Calculated properties

| Formula | Space group | System | measured | Method | Remark | Result |
|---|---|---|---|---|---|---|
| In2Au4Rb | #140 | (101) surface, 6.0 Å slab | - | DFT (PBEsol) | - | surface energy 0.65 J/m^2 |
| ordered W0.5Mo0.5 | #65 | - | - | PW91 | - | calculated electronic band gap 0.00 eV |
| NiVSi | #216 | - | - | PET-OMat-S (machine-learned potential) | - | K0 158 GPa |
| ZnGeN2 | R3m | - | ZnGeN2 (Pna21): highest zone-centre phonon = 785.9 cm⁻¹ (single crystal, polarized micro-Raman) | DFT (PBEsol) | without LO-TO splitting | highest-frequency Γ mode without LO–TO splitting 780 1/cm |
| Ti2Hf2CN3 | #166 | (11-20) surface, 4.7 Å slab | - | DFT (PBE) | - | calculated electronic band gap 0.00 eV |
| B1 MnO | - | (001) surface, 13.0 Å slab | - | DFT (PBEsol) | not the ground state | magnetic moment 2.33 μB/atom |
| Sc9B3In2Sn | #164 | - | - | PW91 | - | heat of formation -0.52 eV/atom |
| cubic Laves phase Al2Y | - | - | - | DFT (PBE) | doubtful: the average over energy may be far from the value at the Fermi level itself, and can even change the other way | density of states within about 0.4 eV of the Fermi energy 0.500 states/eV per atom |
| Cd3ZnCu4Ag4 | #25 | - | - | optB88-vdW | doubtful: it includes the strain energy of another functional's geometry | mixing energy relative to AgCuCd and AgCuZn in the Imma structure 0.875 meV/atom |
| IrPt | R-3m | - | - | DFT-LDA | - | atomic volume 14.4 Å³ per atom |
| ordered Ge0.5Si0.5O2 | #65 | (100) surface, 15.3 Å slab | - | DFT (PBE) | - | surface energy 1.00 J/m^2 |
| chalcopyrite GaCuSe2 | - | (110) surface, 4.0 Å slab | GaCuSe2 (I-42d): electron affinity = 4 eV | DFT-LDA | - | EA 3.98 eV |
| BiNaF4 | #166 | zinc-for-bismuth substitution (Zn_Bi), 1/4 substitution | - | DFT-LDA | - | substitution energy 2.17 eV |
| TaHfSi4 | #51 | (100) surface, 7.2 Å slab | - | DFT-LDA | - | calculated electronic band gap 0.00 eV |
| Pb2Ge2Se3Te3 | #8 | - | - | DFT-LDA | - | density of states within about 0.4 eV of the Fermi energy 0.521 states/eV per atom |
| 2H-WS2 | - | 2D form, thickness 1 layer | WS2 (single layer 1H, P63/mmc): band gap = 2.4 eV (monolayer, film) | HSE06@PBE | - | calculated electronic band gap 2.41 eV |
| ordered Mg0.5Zn0.5Te | #156 | arsenic-for-tellurium substitution (As_Te) (site 5 of 6), 5.56% As doping | - | hybrid DFT (HSE06) | doubtful | cell spin magnetic moment 0.000 μB; max. atomic spin moment ms 0.000 μB |
| ordered Hf0.5Zr0.5N | #123 | neutral missing zirconium atom (v_Zr), +1% biaxial strain in the (001) plane, 32-atom supercell | - | DFT (PBE) | - | density of states within about 0.4 eV of the Fermi energy 0.304 states/eV per atom |
| TiZrHfN3 | #107 | neutral missing titanium atom (v_Ti), 30-atom cell, chemical potentials of the pure elements | - | MACE-MPA-0 (machine-learned potential) | - | formation energy 2.11 eV |
| C49 ZrSi2 | - | - | band gap = 0 eV (metallic, no gap) | AM05 | - | calculated electronic band gap 0.00 eV |
| Ni12CoFeMn2 | #139 | - | - | DFT (PBEsol) | - | calculated electronic band gap 0.00 eV |
| ε-TaN | #189 | - | - | DFT (PBE) | - | density of states within about 0.2 eV of the Fermi energy 0.092 states/eV per atom |
| ordered AlP0.6As0.4 | #160 | (11-20) surface, 7.9 Å slab | - | DFT-LDA | - | calculated Eg (direct) 1.440 eV |
| ordered Sc0.5Ga0.5N | #26 | (010) surface, 5.9 Å slab | - | DFT (PBEsol) | - | mean nearest-neighbour distance 1.975 angstrom; height difference between the highest and lowest nuclei in the film 3.756 angstrom; min. internuclear distance 1.951 angstrom |